{"formula": "W5NbAl2", "sg": "P-4m2", "xc": "HSE06", "calculated band gap [eV]": 0.00}
{"formula": "Ag2InSn", "sg": "Amm2", "xc": "SG4", "calculated band gap [eV]": 0.00}
{"formula": "TlInS", "sg": "Cmcm", "case": "-1.6% biaxial strain in the (001) plane", "xc": "LDA", "V/N [Å3/atom]": 24.9}
{"formula": "BeZnPb2P2As2", "sg": "P1", "xc": "PET-OMat-S (machine-learned potential)", "lowest zone-center optical phonon frequency (negative if imaginary) [cm-1]": 60.93}
{"formula": "K2ZnZrS4", "sg": "P2/m", "xc": "vdW-DF3-opt1", "orientationally averaged effective hole mass (harmonic average) [m0]": 0.582}
{"formula": "CsRbPdF4", "sg": "Pmmm", "xc": "HSE06", "V/N [Å3/atom]": 23.6}
{"formula": "MgZn2SbAs", "sg": "C2/m", "xc": "LDA", "N(E) within ~0.4 eV of E_F [states/eV per atom]": 0.153}
{"formula": "NbTa2Ge2Si4", "sg": "C222", "xc": "PBEsol", "remark": "without LO-TO splitting", "highest phonon wavenumber at q = 0 (without LO–TO splitting) [cm-1]": 400}
{"formula": "CoSb3", "sg": "Im-3", "case": "at 1.5 GPa", "xc": "AM05", "calculated smallest valence-to-conduction band gap at the same k-point [eV]": 0.312, "measured": "CoSb3 (skutterudite, Im-3) at ambient pressure: band gap 0.03 eV (ultraviolet photoemission spectroscopy)"}
{"formula": "Ba2SrNBi", "sg": "P4/mmm", "xc": "HSE06", "calculated smallest valence-to-conduction band gap at the same k-point [eV]": 0.279}
{"formula": "F", "sg": "Fmmm", "case": "at 3 gigapascals", "xc": "GLLB-SC", "calculated band gap [eV]": 5.15}
{"formula": "Cs2NiF5", "sg": "P4/mmm", "case": "-3.6% uniaxial strain along [001], other dimensions held", "xc": "PET-OMat-S (machine-learned potential)", "Γ-point frequency of the computational cell's topmost phonon branch [cm-1]": 542.9}
{"formula": "GaN", "sg": "R3m", "xc": "r2SCAN", "V/N [Å3/atom]": 11.4, "measured": "GaN (P63mc): volume 11.52 Å³/atom (diffraction)"}
{"formula": "TaTiRu4Rh2", "sg": "P4/mmm", "xc": "PET-OMat-S (machine-learned potential)", "lowest zone-center optical phonon frequency (negative if imaginary) [cm-1]": 98.28}
{"formula": "CuI", "sg": "P-3m1", "xc": "HSE06+D3", "remark": "doubtful: two programs disagree under rVV10", "c-axis lattice parameter [Å]": 7.376}
{"formula": "Cd4BeTe5", "sg": "Imm2", "xc": "PBEsol", "remark": "without LO-TO splitting", "highest phonon wavenumber at q = 0 (without LO–TO splitting) [cm-1]": 440}